First-principles data

macedonite (PbTiO₃), (100)-plane biaxial strain: +0.75% by GW (G0W0 from PBE) → calculated VBM–CBM gap 3.44 eV
Pd5B (I4/mmm) by PET-OMAD-S (machine-learned potential) → mean atomic volume 13.7 Å3/atom
ordered PbS₀.₅Se₀.₅ (R-3m), R-3m symmetry prior to optimization by DFT (PBE) → enthalpy of formation -0.55 eV per atom
TaCr₄C₅ (R-3m) by DFT (PBEsol) → theoretical density 8.522 g cm⁻³, mean nearest-neighbour distance 2.035 Å, lattice constant a 2.941 Å, lattice parameter c 35.05 Å, average nearest-neighbor distance at the 6-coordinate Ta site 2.168 Å
W₃VS₇Se (P3m1), under biaxial strain of +2% in the (0001) plane, other dimensions fixed by DFT (PBE) → net magnetic moment μ 0.07 μ_B/atom
PtNi₂Al₃ (Fmm2), uniaxial strain ε = -2.4% along [100] by optB88-vdW → density of states within about 0.2 eV of the Fermi energy 0.405 states/eV per atom
Hf₄CoIr₃Sb₄ (P-43m), uniaxial strain ε = -1.5% along [111] by DFT (r2SCAN) → average electron effective mass 1.72 mₑ
NaTaSO2 (P4/mmm), +2% biaxial strain in the (110) plane, other dimensions held by DFT (LDA) → energy difference ΔE with respect to the unstrained lattice 11.84 meV atom⁻¹, mean in-plane normal stress in the tension-positive convention 6.338 GPa
gamma-TiAl (P4/mmm), (100)-plane biaxial strain: -1.2% by MEAM (force field) → energy difference ΔE with respect to the unstrained lattice 3.557 meV atom⁻¹, mean in-plane normal stress in the tension-positive convention -2.856 GPa
Co₂Ni₅ (Immm) by WC → net magnetic moment μ 0.92 μ_B/atom
Hf₂WMo₃N₆ (P3m1), P = 6 GPa by DFT (r2SCAN) → mean atomic volume 10.4 Å3/atom
ScNbO₄ (Pmn2₁) by LAK (remark: doubtful: it includes the strain energy of another functional's geometry) → enthalpy of formation -3.17 eV per atom
Ga₄N₃As (Pmm2) by PET-OMAD-S (machine-learned potential) → mean atomic volume 13.6 Å3/atom
Ca₂ScTaO₆ (P4/mmm) by rev-vdW-DF2 → calculated VBM–CBM gap 2.01 eV
BaSrSnTiO6 (Pmm2) by PBE0 → calculated VBM–CBM gap 5.46 eV
beta-Si3N4 (P63/m), +0.75% biaxial strain in the (11-20) plane by DFT (PBEsol) → lattice constant a 7.659 Å, lattice parameter c 2.933 Å, theoretical density 3.147 g cm⁻³, mean nearest-neighbour distance 1.740 Å, shortest Si–X distance (X in the first shell) 1.736 Å, first-shell Si bond distance (max.) 1.750 Å; vs measured: unstrained Si3N4 (P63/m): a = 7.601, c = 2.906 Å (200 K, diffraction); unstrained Si3N4 (β, P63/m): density = 3.1 g/cm³ (ceramic, hot-pressed)
Se (P3₁21) by r2SCAN+rVV10 → incompressibility 21 GPa; vs measured: bulk modulus = 14.9 GPa (single crystal, high-pressure single-crystal X-ray diffraction)
Fe4STe3 (Pmm2) by optB88-vdW → calculated VBM–CBM gap 0.00 eV
ordered In₀.₅Ga₀.₅S (P-6m2), P = 1.5 GPa by PBE+D3(BJ) → calculated VBM–CBM gap 1.04 eV
rutile HfO₂, (001)-plane biaxial strain: +3% by PET-OMat-S (machine-learned potential) (remark: without LO-TO splitting) → highest phonon wavenumber at q = 0 (without LO–TO splitting) 721 cm-1; vs measured: unstrained HfO2 (P21/c): highest zone-centre phonon = 773 cm⁻¹ (Raman scattering)
SrAl2ZrO6 (I-42m), at 10 GPa by DFT (LDA) → hole conductivity effective mass (directional harmonic mean) 0.957 mₑ
AuNiPdSn (P3m1) by revPBE → mean atomic volume 17.9 Å3/atom
AgAs₂ (Pnnm) by DFT (LDA) (remark: doubtful: it relaxed to a cell whose proportions differ from the given one's by over 8%) → calculated VBM–CBM gap 0.00 eV
Ba₂TiRuO₆ (P4/mmm), (100)-plane biaxial strain: +0.5% by DFT (PBE) → mean atomic volume 13.2 Å3/atom